| Crystal | Space group | Case | Functional | Remark | Result | measured |
|---|---|---|---|---|---|---|
| TiCo4Au | F-43m | - | PBEsol+SOC | doubtful | density of states within about 0.4 eV of the Fermi energy 1.300 states/eV per atom; maximum local spin moment 1.383 μ_B; magnitude of the largest atomic orbital magnetic moment 0.075 μ_B | - |
| Ba3CaMg2 | P4/mmm | - | rVV10+U | - | density of states within about 0.4 eV of the Fermi energy 1.161 states/eV per atom | - |
| CuAgMnSbS4 | I-4 | - | DFT (PBEsol) | - | density of states within about 0.4 eV of the Fermi energy 0.315 states/eV per atom; near-EF spin polarization 61.44 %; Γ-point frequency of the computational cell's topmost phonon branch 323.6 cm^-1; maximum local spin moment 3.538 μ_B | - |
| HfZrSn2Te8 | I-4m2 | - | DFT (PBEsol) | - | density of states within about 0.4 eV of the Fermi energy 0.390 states/eV per atom | - |
| Hf3Pd3Cu2AuIn3 | Imm2 | - | r2SCAN+SOC | - | density of states within about 0.4 eV of the Fermi energy 0.386 states/eV per atom; ΔH_mix relative to HfPdCuIn (F-43m) and HfPdAuIn (F-43m) 6.478 meV/atom | - |
| Nb2SO3 | Pm | - | DFT (LDA) | - | density of states within about 0.4 eV of the Fermi energy 0.494 states/eV per atom | - |
| IrAlO4 | I41md | - | DFT (PBEsol) | - | density of states within about 0.4 eV of the Fermi energy 0.327 states/eV per atom; modulus of rigidity (Hill average) 121.5 GPa; VRH-averaged elastic modulus E 313.9 GPa; elastic constant C11 498.4 GPa; elastic constant C12 62.10 GPa; elastic constant C13 167.7 GPa | - |
| HfSi2GeS8 | Cmm2 | - | SCAN | - | density of states within about 0.4 eV of the Fermi energy 0.149 states/eV per atom | - |
| Ni4NbWAl6 | C2/m | in the unit cell of Ti4NbWAl6 | DFT (r2SCAN) | doubtful: the average over energy may be far from the value at the Fermi level itself, and can even change the other way | density of states within about 0.4 eV of the Fermi energy 0.611 states/eV per atom | - |
| LaY4Ta2O12 | Cm | - | WC | doubtful: a missing or small moment may come from starting with too little spin, or none | density of states within about 0.4 eV of the Fermi energy 0.082 states/eV per atom | - |
| CaZn2GaAl | C2 | - | r2SCAN+D3(BJ)-ATM | - | density of states within about 0.4 eV of the Fermi energy 0.325 states/eV per atom | - |
| ε-Mn4N | - | - | DFT (PBEsol) | - | density of states within about 0.4 eV of the Fermi energy 0.940 states/eV per atom; near-EF spin polarization 44.37 %; maximum local spin moment 3.066 μ_B | ordered moment 0.9 μB (perovskite type, for Mn, Mn(f) site, antiparallel to Mn(e)) |
| Ag3Y6Al2In | Immm | - | DFT (PBEsol) | - | density of states within about 0.4 eV of the Fermi energy 0.807 states/eV per atom; modulus of rigidity (Hill average) 30.55 GPa; VRH-averaged elastic modulus E 80.22 GPa; νH 0.313; polycrystalline longitudinal elastic wave velocity vl 4.329 km/s; S-wave velocity of the polycrystalline material 2.260 km/s | - |
| HgSe | C2/m | - | rVV10 | - | density of states within about 0.4 eV of the Fermi energy 0.280 states/eV per atom; Γ-point frequency of the computational cell's topmost phonon branch 176.7 cm^-1 | - |
| TaNb2Mo3 | P2/m | - | DFT (r2SCAN) | - | density of states within about 0.4 eV of the Fermi energy 0.720 states/eV per atom | - |
| Ga3AlSbP2N | Pmm2 | - | DFT (r2SCAN) | - | density of states within about 0.4 eV of the Fermi energy 0.071 states/eV per atom; Γ-point frequency of the computational cell's topmost phonon branch 530.8 cm^-1; ΔH_mix relative to Ga3AlSb3N (Pmm2) and Ga3AlP3N (Pmm2) 13.20 meV/atom | - |
| insizwaite (PtBi2) | - | - | DFT (LDA) | - | density of states within about 0.4 eV of the Fermi energy 0.371 states/eV per atom | - |
| LaAg2Si2 | Fmmm | - | hybrid DFT (HSE06) | - | density of states within about 0.4 eV of the Fermi energy 0.203 states/eV per atom | - |
| hcp Ag | P63/mmc | - | SCAN+rVV10 | - | density of states within about 0.4 eV of the Fermi energy 0.279 states/eV per atom | - |
| Ga2Al4N3As3 | Cm | +0.8% uniaxial deformation along [100] | DFT (LDA) | - | density of states within about 0.4 eV of the Fermi energy 0.083 states/eV per atom; E_strained − E_unstrained 0.365 meV/atom; uniaxial stress (tension positive) 0.831 GPa | - |
| La2NiZnC | P4/mmm | - | DFT (LDA) | - | density of states within about 0.4 eV of the Fermi energy 0.784 states/eV per atom | - |
| HfSSe | P3m1 | - | rVV10 | - | density of states within about 0.4 eV of the Fermi energy 0.264 states/eV per atom | - |
| Nb5VN3 | Cm | - | DFT (LDA) | - | density of states within about 0.4 eV of the Fermi energy 0.500 states/eV per atom | - |
| TiAu4 | I4/m | - | hybrid DFT (HSE06) | - | density of states within about 0.4 eV of the Fermi energy 0.478 states/eV per atom | - |
| Y6Co4NiPd | I4/mmm | +1.2% uniaxial deformation along [100] | DFT (r2SCAN) | - | density of states within about 0.4 eV of the Fermi energy 0.461 states/eV per atom; near-EF spin polarization 20.88 %; maximum local spin moment 1.369 μ_B; E_strained − E_unstrained 1.097 meV/atom; uniaxial stress (tension positive) 1.421 GPa | - |
| ZrTi2CuCd2 | I4/mmm | in the unit cell of ZrTi2CuIn2 | BEEF-vdW | doubtful: the cell isn't fully relaxed | density of states within about 0.4 eV of the Fermi energy 1.147 states/eV per atom; near-EF spin polarization 0.16 %; maximum local spin moment 0.811 μ_B | - |
| Zr4AgGa | I422 | - | DFT (r2SCAN) | - | density of states within about 0.4 eV of the Fermi energy 1.056 states/eV per atom; Γ-point frequency of the computational cell's topmost phonon branch 250.2 cm^-1 | - |
| pyrochlore Lu2V2O7 | Fd-3m | uniaxial ε_[110] = +2.4%, ε⊥ = 0 | DFT (r2SCAN) | - | density of states within about 0.4 eV of the Fermi energy 0.214 states/eV per atom; near-EF spin polarization 99.98 %; maximum local spin moment 0.895 μ_B; E_strained − E_unstrained 6.364 meV/atom; uniaxial stress (tension positive) 7.472 GPa | unstrained Lu2V2O7 (Fd-3m): ordered moment 0.95 μB (powder, for V, 5 K, SQUID saturation moment per V) |
| MnN | I4/mmm | - | DFT (LDA) | - | density of states within about 0.4 eV of the Fermi energy 0.741 states/eV per atom; maximum local spin moment 2.568 μ_B | MnN (θ, tetragonally distorted rocksalt, I4/mmm): ordered moment 3.3 μB (for Mn, 298 K, neutron powder diffraction) |
| In4AlAsN2Sb2 | Cm | - | DFT (LDA) | - | density of states within about 0.4 eV of the Fermi energy 0.157 states/eV per atom | - |
| Mg3Co4Si4 | I-43m | - | MS2 | - | density of states within about 0.4 eV of the Fermi energy 0.421 states/eV per atom | - |
| In6NPSb4 | Pmm2 | - | LAK | - | density of states within about 0.4 eV of the Fermi energy 0.081 states/eV per atom | - |